Within r2SCAN, ordered Zr<sub>0.5</sub>Ti<sub>0.5</sub>Si (Pmmn) is found to have a calculated band-gap energy of 0.00 eV.

rhombohedral perovskite LaGaO<sub>3</sub> (relaxed from R3c) was studied in SevenNet-l3i5 (machine-learned potential), where its E − E(R-3c) equals 0.00 meV/atom.

Within r2SCAN, TaNb<sub>2</sub>W<sub>4</sub>Al (P4/mmm) (+1.2% biaxial strain parallel to (110)) is found to have an electronic density of states near the Fermi level (within about 0.2 eV) of 0.817 states/eV per atom, an elastic strain energy of 4.707 meV/atom and a direction-averaged in-plane stress σ<sub>ip</sub> (positive for tension) of 3.711 GPa.

LuOs2Si2 (I4/mmm) (on the lattice of LaOs2Si2) was studied in PBE, where its average distance from each atom to its closest neighbor equals 2.602 angstrom and its mean Lu-site bond distance (CN = 18) equals 3.326 angstrom.

Within PBEsol, CuBiS2 (P3m1) (at 4 GPa) is found to have an average volume per atom of 21.2 Å3/atom. In the lab, CuBiS2 (Pnma) at ambient pressure shows a volume of 21.85 Å³/atom (diffraction).

BaTeF<sub>6</sub> (Fdd2) was studied in optB88-vdW (remark: doubtful), where its orientationally averaged effective hole mass (harmonic average) equals 6.062 m_e.

Within PBE, Cr<sub>2</sub>SiO<sub>4</sub> (Fddd) (-1.5% uniaxial strain parallel to [001]) is found to have a largest on-site spin moment of 2.627 Bohr magnetons, an elastic strain energy of 1.720 meV/atom and a uniaxial normal stress (compression negative) of -3.158 GPa.

InGaZnO<sub>4</sub> (R3m) was studied in PBEsol, where its unit-cell parameter a equals 3.318 angstrom, its cell length c equals 25.80 angstrom, its ρ equals 6.359 g cm⁻³, its average distance from each atom to its closest neighbor equals 1.985 angstrom, its minimum first-shell distance around In equals 2.190 angstrom and its longest In bond length in the first coordination shell equals 2.196 angstrom. Experiment gives InGaZnO4 (amorphous) a density of 5.9 g/cm³ (film, X-ray reflectivity).

Within PBE0@PBE, an ultrathin sheet of GeSb<sub>2</sub>SeTe<sub>3</sub> (remark: doubtful) is found to have a CBM depth below vacuum of 4.58 eV.

Within PBE, ScGeSbS<sub>4</sub> (Cmme) is found to have an average volume per atom of 22.2 Å3/atom.

TiPtAl<sub>2</sub> (Fm-3m) (lattice fixed to that of TiNiAl<sub>2</sub>) was studied in PBEsol, where its calculated band-gap energy equals 0.00 eV.

rock-salt ZrN was studied in LDA, where its ΔE<sub>f</sub> equals -2.20 eV/atom. As measured, it has a formation enthalpy of -368.4 kJ/mol, or -1.909 eV/atom (B1).

LiBSe2 (P3m1) (+3% biaxial strain in the (0001) plane) was studied in MACE-MPA-0 (machine-learned potential), where its lowest ω<sub>opt</sub>(Γ) (< 0 if imaginary) equals 79.75 cm⁻¹.

Within PET-OMAD-S (machine-learned potential), ordered Cd<sub>0.5</sub>Hg<sub>0.5</sub>S (R3m) is found to have a ΔE<sub>f</sub> of -0.41 eV/atom.

An ultrathin sheet of MoS<sub>2</sub> (biaxial strain ε<sub>∥</sub> = +3.6%) was studied in PBE, where its elastic strain energy equals 36.17 meV/atom and its avg. in-plane σ<sub>2D</sub> (tension > 0) equals 5.147 N/m.

Ba<sub>2</sub>TiRuO<sub>6</sub> (P4/mmm) (+1.5% biaxial strain parallel to (100), zero out-of-plane strain) was studied in HSE06 (remark: doubtful), where its magnetization M equals 0.01 μ_B/atom.